First-principles data

Calculations on monoclinic Ni2FeMn [#12] (+2% uniaxial strain along [100]) with MEAM (force field) (remark: not the ground state) yield an atomic volume of 12 Å³ per atom. Calculations on orthorhombic PbSe [#63] with rVV10 yield an atomic volume of 30 Å³ per atom. Measurements on PbSe (Fm-3m) find a volume of 28.45 Å³/atom (120 K, diffraction). With PBE+D3, we obtain for CuAu-ordered GaInSb2 (-3% biaxial strain in the (110) plane) a computed bandgap of 0.0 eV. Experiment gives unstrained Ga0.5In0.5Sb (alloy, F-43m) a band gap of 0.34 eV. With WC, we obtain for cubic CsPbF3 [Pm-3m] (+2% biaxial strain in the (001) plane) an E(ε) − E(0) of 5.836 meV per atom and a half-trace of the in-plane stress tensor (compression negative) of 1.937 GPa. With r2SCAN meta-GGA, we obtain for ilmenite-type NbNaO3 a Hill shear modulus of 43.51 GPa, an E_VRH of 111.9 GPa, an elastic stiffness coefficient c11 of 214.2 GPa, an elastic stiffness coefficient c12 of 104.4 GPa and an elastic stiffness coefficient c13 of 32.62 GPa. With PET-MAD-S 1.6 (machine-learned potential), we obtain for trigonal AlIn2P2As [#156] an E_f of -0.5 eV atom⁻¹. Calculations on L12 Pt3Ag [Pm-3m] with DFT (PBEsol) yield a length of lattice vector a of 3.938 Å, a density of 18.85 g/cm^3 and an avg. NN distance rNN of 2.785 Å. As measured, Pt3Ag (Pm-3m) has a = 3.88 Å (γ, L1_2 (AuCu3 type), composition approximate). With DFT (PBEsol), we obtain for monoclinic Ga3CdZn2Sc3O12 [#8] (-3% uniaxial strain along [010]) a computed minimum direct band gap of 2.085 eV. Calculations on B1 ZrC with AM05 (remark: without LO-TO splitting) yield an ω_max(Γ) of 444 cm⁻¹. Measurements on ZrC (Fm-3m) find a zone-centre TO phonon of 13 THz (zone-centre optical mode, TO and LO not distinguished). Calculations on orthorhombic Zn7S3Se2Te2 [#44] with DFT (PBE) yield an E_f of -0.6 eV atom⁻¹. With DFT (PBEsol), we obtain for Fe [Fm-3m] an atomic volume of 10 Å³ per atom. Experimentally, it has a volume of 11.58 Å³/atom (diffraction). Calculations on beta-Si3N4 [P63/m] (started as P63) with vdW-DF-C09 yield a computed minimum direct band gap of 4.283 eV. Experiment gives Si3N4 (cubic spinel, Fd-3m) a band gap of 4.8 eV (powder, soft X-ray absorption and emission spectroscopy).